Crystal & Symmetry & System & experiment & Method & Result \\
\hline
ordered Mg0.5Zn0.5Te & Pmc21 & (100)-plane biaxial strain: +1.2% & - & r2SCANh & theoretical lowest direct bandgap 2.597 eV \\
ordered Cd0.25Zn0.75O & P-4m2 & uniaxially strained by +1% along [001], zero transverse strain & Cd0.25Zn0.75O (alloy, P63mc): band gap 2.46 eV (film, near-band-edge luminescence) & optB86b-vdW & theoretical lowest direct bandgap 0.237 eV \\
GaSc2N3 & Immm & biaxially strained by +2.4% in the (001) plane, cell otherwise fixed & - & DFT-PBEsol & theoretical lowest direct bandgap 1.755 eV \\
ScLuGe2O7 & C2 & - & - & r2SCAN0 & theoretical lowest direct bandgap 7.061 eV \\
Cd2SiO4 & C2/m & - & - & DFT-HSE06 & theoretical lowest direct bandgap 2.442 eV \\
ordered InP0.25As0.75 & P-4m2 & - & - & DFT-HSE06 & theoretical lowest direct bandgap 0.622 eV \\
CsH2I & Pmmn & +2.4% biaxial strain in the (001) plane, other dimensions held & - & HISS & theoretical lowest direct bandgap 5.837 eV \\
NaHgSbTe4 & I-4 & - & - & DFT-HSE06 & theoretical lowest direct bandgap 1.601 eV; G_Hill 3.59 GPa; VRH Young's modulus 9.74 GPa; elastic modulus C11 17.68 GPa; elastic modulus C12 6.92 GPa; elastic modulus C13 9.78 GPa \\
LaScO3 & P21/m & - & LaScO3 (Pnma): band gap 6.0 eV (onset of optical conductivity) & HSE12s & theoretical lowest direct bandgap 5.595 eV \\
Be5MgS2Te4 & P3m1 & +3% strain applied along the [0001] axis & - & TPSSh & theoretical lowest direct bandgap 1.488 eV; strain energy 7.393 meV/atom; uniaxial stress (tension positive) 3.716 GPa \\
LuAsO4 & I41/amd & at 6 GPa & - & DFT-HSE06 & theoretical lowest direct bandgap 6.218 eV \\
Sr2ZnO2Br2 & C2/m & +1% biaxial strain in the (100) plane, other dimensions held & - & B3LYP+SOC & theoretical lowest direct bandgap 5.384 eV \\
InSc2N3 & I4/mmm & (001)-plane biaxial strain: +2.25% & - & GW (G0W0@HSE06) & theoretical lowest direct bandgap 1.725 eV \\
Cu2YLaO4 & P-3m1 & - & - & DFT-HSE06 & theoretical lowest direct bandgap 4.028 eV \\
CsRb3Se2 & P-4m2 & - & - & Hartree-Fock & theoretical lowest direct bandgap 7.579 eV \\
ordered ZnS0.5Te0.5 & R3m & - & - & r2SCAN+rVV10 & theoretical lowest direct bandgap 0.769 eV \\
Al4NAs2Sb & I-42m & under an applied pressure of 0.5 GPa & - & mBJ & theoretical lowest direct bandgap 1.620 eV \\
Ba2SrSeO6 & R-3 & on the lattice of Ba2SrTeO6 & - & DFT-HSE06 & theoretical lowest direct bandgap 3.897 eV \\
ordered Ba0.25Sr0.75S & P4/mmm & - & - & DFT-HSE06 & theoretical lowest direct bandgap 3.289 eV \\
BaTeWO6 & P3 & - & - & DFT-HSE06 & theoretical lowest direct bandgap 4.292 eV \\
BeZn3S4 & P-4m2 & - & - & evGW0@r2SCAN & theoretical lowest direct bandgap 4.322 eV \\
PtSn3S6Se2 & P3m1 & -2.4% strain applied along the [11-20] axis & - & HSE12 & theoretical lowest direct bandgap 2.439 eV \\
LuLaCdSiO6 & R3 & constrained to the MgLaLuSiO6 lattice & - & DFT-HSE06 & theoretical lowest direct bandgap 6.530 eV \\
BiAuOTe & Cmme & under an applied pressure of 1.5 GPa & - & DFT-HSE06 & theoretical lowest direct bandgap 0.725 eV \\
InAl2BP4 & R3m & at 16 GPa & - & mBEEF & theoretical lowest direct bandgap 0.676 eV \\
In3Ru & P42/mnm & - & - & vdW-DF & theoretical lowest direct bandgap 0.577 eV \\
Al5P2As3 & I-4m2 & -1% biaxial strain in the (110) plane & - & PBE0 & theoretical lowest direct bandgap 2.831 eV \\
Ag2HgSiTe4 & I-42m & - & - & DFT-r2SCAN & theoretical lowest direct bandgap 0.208 eV \\
BiGa2Rh4V4Sb & I-4 & constrained to the Nb4Rh4Ga2BiSb lattice & - & TASK & theoretical lowest direct bandgap 0.625 eV \\
AuAg3S2 & R-3m & - & - & DFT-HSE06 & theoretical lowest direct bandgap 2.802 eV \\
ordered Ge0.5Si0.5S2 & I-4 & - & - & DFT-HSE06 & theoretical lowest direct bandgap 3.896 eV \\
In4GaAs5 & Imm2 & - & Ga0.2In0.8As (alloy, F-43m): band gap 0.51 eV (film, 300 K, direct; epitaxial single crystal on (100) GaAs, n = 1e17-1e18 cm-3, electroreflectance) & DFT-r2SCAN & theoretical lowest direct bandgap 0.147 eV \\